Computed values

r²SCAN gives monoclinic Y4SeTe5 [C2/m] (biaxial ε∥ = +2.4%, (010) plane) a unit-cell parameter a of 19.28 Å, a unit-cell edge length b of 4.259 Å, a c-axis lattice parameter of 8.888 Å, a calculated density of 5.031 g/cm³, an average distance from each atom to its closest neighbor of 3.018 Å and a d_min(Se–first shell) of 3.071 Å. PBEsol predicts that trigonal Fe2Ni [P-3m1] has a unit-cell parameter a of 3.961 Å, a c-axis lattice parameter of 2.416 Å, a calculated density of 8.617 g/cm³, an average distance from each atom to its closest neighbor of 2.405 Å, a d_min(Fe–first shell) of 2.400 Å and a maximum distance from Fe to its first-shell neighbors of 2.438 Å. HSE06 predicts that tetragonal SrCaF4 [P4/mmm] (biaxial ε∥ = -3%, (001) plane) has a unit-cell parameter a of 3.862 Å, a c-axis lattice parameter of 17.32 Å, a calculated density of 3.927 g/cm³, an average distance from each atom to its closest neighbor of 2.402 Å, a d_min(Sr–first shell) of 2.456 Å and a maximum distance from Sr to its first-shell neighbors of 2.458 Å. r²SCAN gives orthorhombic AgCNS [Pnnm] (uniaxial [001] strain of +2%) a unit-cell parameter a of 6.897 Å, a unit-cell edge length b of 11.20 Å, a c-axis lattice parameter of 4.189 Å, a calculated density of 3.407 g/cm³, an average distance from each atom to its closest neighbor of 1.543 Å and a d_min(C–first shell) of 1.172 Å. In the lab, AgCNS (Pnnm) shows a = 7.043, b = 11.219, c = 4.083 Å (diffraction, on the paper's own axes). In the lab, unstrained AgCNS (C2/c) shows a density of 3.746 g/cm³. r²SCAN gives Ge4S3Te [C2/m] a unit-cell parameter a of 13.17 Å, a unit-cell edge length b of 3.919 Å, a c-axis lattice parameter of 6.735 Å, a calculated density of 4.968 g/cm³, an average distance from each atom to its closest neighbor of 2.639 Å and a β (conventional cell) of 98.44 degrees. r²SCAN gives rhombohedral MgPb3S3Se [R3m] (biaxial ε∥ = +3%, (0001) plane) a unit-cell parameter a of 4.228 Å, a c-axis lattice parameter of 39.97 Å, a calculated density of 6.612 g/cm³, an average distance from each atom to its closest neighbor of 2.920 Å, a d_min(S–first shell) of 2.775 Å and a maximum distance from S to its first-shell neighbors of 3.018 Å. PBEsol predicts that Sc4WMn5 [P4/mmm] (spins ferromagnetic) has a unit-cell parameter a of 3.050 Å, a c-axis lattice parameter of 16.14 Å, a calculated density of 7.061 g/cm³ and an average distance from each atom to its closest neighbor of 2.674 Å. PBEsol gives Mn3Si [P63/mmc] (spins 120° order) a unit-cell parameter a of 4.984 Å, a c-axis lattice parameter of 4.085 Å, a calculated density of 7.292 g/cm³ and an average distance from each atom to its closest neighbor of 2.472 Å. Experiment gives Mn3Si (Fm-3m) a density of 6.72 g/cm³. r²SCAN predicts that rhombohedral SrFeBi2O6 [R3] has a unit-cell parameter a of 5.776 Å, a c-axis lattice parameter of 15.21 Å, a calculated density of 7.450 g/cm³, an average distance from each atom to its closest neighbor of 2.140 Å, a d_min(Bi–first shell) of 2.219 Å and a maximum distance from Bi to its first-shell neighbors of 2.421 Å. HSE06 predicts that tetragonal Ca2Sr2SiGe [P-4m2] (under 4.5 GPa) has a unit-cell parameter a of 5.068 Å, a c-axis lattice parameter of 7.158 Å, a calculated density of 3.217 g/cm³, an average distance from each atom to its closest neighbor of 3.100 Å, a d_min(Ca–first shell) of 3.098 Å and a maximum distance from Ca to its first-shell neighbors of 3.106 Å. r²SCAN gives Ag2PbSnO4 [P-6m2] (at 12 GPa) a unit-cell parameter a of 3.802 Å, a c-axis lattice parameter of 9.681 Å, a calculated density of 8.299 g/cm³, an average distance from each atom to its closest neighbor of 2.107 Å, a d_min(Sn–first shell) of 1.926 Å and a maximum distance from Sn to its first-shell neighbors of 1.926 Å. HSE06 gives La4PdO7 [C2/m] (-1% uniaxial strain along [001]) a unit-cell parameter a of 13.35 Å, a unit-cell edge length b of 4.055 Å, a c-axis lattice parameter of 9.257 Å, a calculated density of 7.003 g/cm³, an average distance from each atom to its closest neighbor of 2.224 Å and a d_min(Pd–first shell) of 2.015 Å. Measurements on La4PdO7 (C2/m) find a = 13.469, b = 4.026, c = 9.448 Å (diffraction, on the paper's own axes). r²SCAN predicts that orthorhombic Ti2ZnO [Cmcm] has a unit-cell parameter a of 2.912 Å, a unit-cell edge length b of 16.78 Å, a c-axis lattice parameter of 4.084 Å, a calculated density of 5.895 g/cm³ and an average distance from each atom to its closest neighbor of 2.173 Å. r²SCAN gives HfTi2PdNi3P4 [Pm] (-2% biaxial strain in the (001) plane) a unit-cell parameter a of 6.030 Å, a unit-cell edge length b of 3.550 Å, a c-axis lattice parameter of 7.095 Å, a calculated density of 7.441 g/cm³, an average distance from each atom to its closest neighbor of 2.323 Å and a d_min(Pd–first shell) of 2.317 Å. PBEsol predicts that CaEuFe4Si4 [Cmmm] (-2% biaxial strain in the (010) plane) has a unit-cell parameter a of 5.418 Å, a unit-cell edge length b of 10.05 Å, a c-axis lattice parameter of 5.415 Å, a calculated density of 5.942 g/cm³, an average distance from each atom to its closest neighbor of 2.408 Å and a d_min(Fe–first shell) of 2.259 Å. r²SCAN predicts that Zr3Sc3Rh4In6 [Amm2] (at 4 GPa) has a unit-cell parameter a of 6.560 Å, a unit-cell edge length b of 12.77 Å, a c-axis lattice parameter of 7.372 Å, a calculated density of 8.116 g/cm³, an average distance from each atom to its closest neighbor of 2.801 Å and a d_min(Sc–first shell) of 2.745 Å. r²SCAN gives monoclinic SnGe2SeTe2 [Cm] a unit-cell parameter a of 18.66 Å, a unit-cell edge length b of 4.206 Å, a c-axis lattice parameter of 4.382 Å, a calculated density of 5.852 g/cm³, an average distance from each atom to its closest neighbor of 2.744 Å and a β (conventional cell) of 99.27 degrees. PBEsol predicts that Ni3In [P63/mmc] (spins ferromagnetic) has a unit-cell parameter a of 5.267 Å, a c-axis lattice parameter of 4.165 Å, a calculated density of 9.656 g/cm³ and an average distance from each atom to its closest neighbor of 2.513 Å. In experiments on Ni3In (P63/mmc), a = 5.332, c = 4.234 Å. r²SCAN predicts that tetragonal HfTi4MoSi4 [P4/m] has a unit-cell parameter a of 6.707 Å, a c-axis lattice parameter of 3.412 Å, a calculated density of 6.255 g/cm³, an average distance from each atom to its closest neighbor of 2.507 Å, a d_min(Ti–first shell) of 2.564 Å and a maximum distance from Ti to its first-shell neighbors of 2.690 Å. r²SCAN gives monoclinic HfTi4N [C2/c] a unit-cell parameter a of 13.27 Å, a unit-cell edge length b of 5.223 Å, a c-axis lattice parameter of 5.687 Å, a calculated density of 6.709 g/cm³, an average distance from each atom to its closest neighbor of 2.220 Å and a β (conventional cell) of 105.3 degrees. r²SCAN gives B19 MoRh [Pmma] (+2% biaxial strain in the (100) plane) a unit-cell parameter a of 4.348 Å, a unit-cell edge length b of 2.793 Å, a c-axis lattice parameter of 4.913 Å, a calculated density of 11.07 g/cm³, an average distance from each atom to its closest neighbor of 2.694 Å and a d_min(Mo–first shell) of 2.694 Å. r²SCAN gives tetragonal HfZr4N5 [I4/mmm] (biaxial ε∥ = +2.25%, (110) plane) a unit-cell parameter a of 3.254 Å, a c-axis lattice parameter of 23.39 Å, a calculated density of 8.227 g/cm³, an average distance from each atom to its closest neighbor of 2.266 Å, a d_min(Zr–first shell) of 2.266 Å and a maximum distance from Zr to its first-shell neighbors of 2.375 Å. r²SCAN gives tetragonal zircon BiVO4 [I41/amd] a unit-cell parameter a of 7.309 Å, a c-axis lattice parameter of 6.454 Å, a calculated density of 6.240 g/cm³ and an average distance from each atom to its closest neighbor of 1.829 Å. As measured, BiVO4 (I41/amd) has a = 7.3, c = 6.457 Å (powder) and a density of 6.25 g/cm³ (dreyerite, X-ray). r²SCAN gives L10 CoPt [P4/mmm] a unit-cell parameter a of 2.675 Å, a c-axis lattice parameter of 3.729 Å, a calculated density of 15.80 g/cm³, an average distance from each atom to its closest neighbor of 2.656 Å, a d_min(Co–first shell) of 2.656 Å and a maximum distance from Co to its first-shell neighbors of 2.675 Å. As measured, CoPt (P4/mmm) has a = 2.691, c = 3.684 Å (diffraction). As measured, CoPt (phase not stated) has a density of 15.7 g/cm³ (X-ray density). r²SCAN predicts that orthorhombic MnSO4 [Cmcm] (biaxial ε∥ = -3.6%, (001) plane) has a unit-cell parameter a of 5.095 Å, a unit-cell edge length b of 7.769 Å, a c-axis lattice parameter of 7.059 Å, a calculated density of 3.589 g/cm³, an average distance from each atom to its closest neighbor of 1.576 Å and a d_min(O–first shell) of 1.460 Å. Experiment gives MnSO4 (Cmcm) a = 5.267, b = 8.046, c = 6.848 Å (diffraction, on the paper's own axes). Experiment gives unstrained MnSO4 (α, Cmcm) a density of 3.47 g/cm³ (X-ray density, from lattice constants). r²SCAN gives tetragonal Ir2NiCuAl2 [P4mm] (uniaxial [110] strain of -3.6%) a unit-cell parameter a of 2.920 Å, a c-axis lattice parameter of 17.64 Å, a calculated density of 12.39 g/cm³, an average distance from each atom to its closest neighbor of 2.473 Å, a d_min(Ni–first shell) of 2.403 Å and a maximum distance from Ni to its first-shell neighbors of 2.920 Å. PBEsol gives MnPd5 [Amm2] (+0.75% uniaxial strain along [100]) a unit-cell parameter a of 4.504 Å, a unit-cell edge length b of 8.160 Å, a c-axis lattice parameter of 4.728 Å, a calculated density of 11.22 g/cm³, an average distance from each atom to its closest neighbor of 2.713 Å and a d_min(Pd–first shell) of 2.706 Å. PBEsol predicts that trigonal Pr2O2S [P-3m1] has a unit-cell parameter a of 3.884 Å, a c-axis lattice parameter of 6.680 Å, a calculated density of 6.582 g/cm³, an average distance from each atom to its closest neighbor of 2.441 Å, a d_min(Pr–first shell) of 2.323 Å and a maximum distance from Pr to its first-shell neighbors of 2.351 Å. Measurements on it find a = 3.968, c = 6.786 Å (powder, XRD pattern fitting) and a density of 6.21 g/cm³ (293 K). r²SCAN predicts that rhombohedral Sc4CoZnAlGa [R3m] has a unit-cell parameter a of 4.690 Å, a c-axis lattice parameter of 22.94 Å, a calculated density of 4.568 g/cm³ and an average distance from each atom to its closest neighbor of 2.815 Å. r2SCAN+D3(BJ) predicts that monoclinic C12H6N2O2S2 [P2_1/c] (under 6 GPa) has a unit-cell parameter a of 7.329 Å, a unit-cell edge length b of 4.446 Å, a c-axis lattice parameter of 15.07 Å, a calculated density of 2.082 g/cm³, an average distance from each atom to its closest neighbor of 1.220 Å and a d_min(H–first shell) of 1.026 Å. Experimentally, C12H6N2O2S2 (P21/c) has a = 8.236 Å (single crystal, 171 K, single-crystal X-ray diffraction, on the paper's own axes). r²SCAN gives rhombohedral BaAgZn2 [R-3m] a unit-cell parameter a of 4.529 Å, a c-axis lattice parameter of 17.33 Å, a calculated density of 6.083 g/cm³ and an average distance from each atom to its closest neighbor of 2.821 Å. r²SCAN gives tetragonal AgCu2GaTe4 [I-42m] (biaxial ε∥ = +2%, (001) plane) a unit-cell parameter a of 6.221 Å, a c-axis lattice parameter of 11.50 Å, a calculated density of 6.082 g/cm³, an average distance from each atom to its closest neighbor of 2.598 Å, a d_min(Te–first shell) of 2.566 Å and a maximum distance from Te to its first-shell neighbors of 2.746 Å.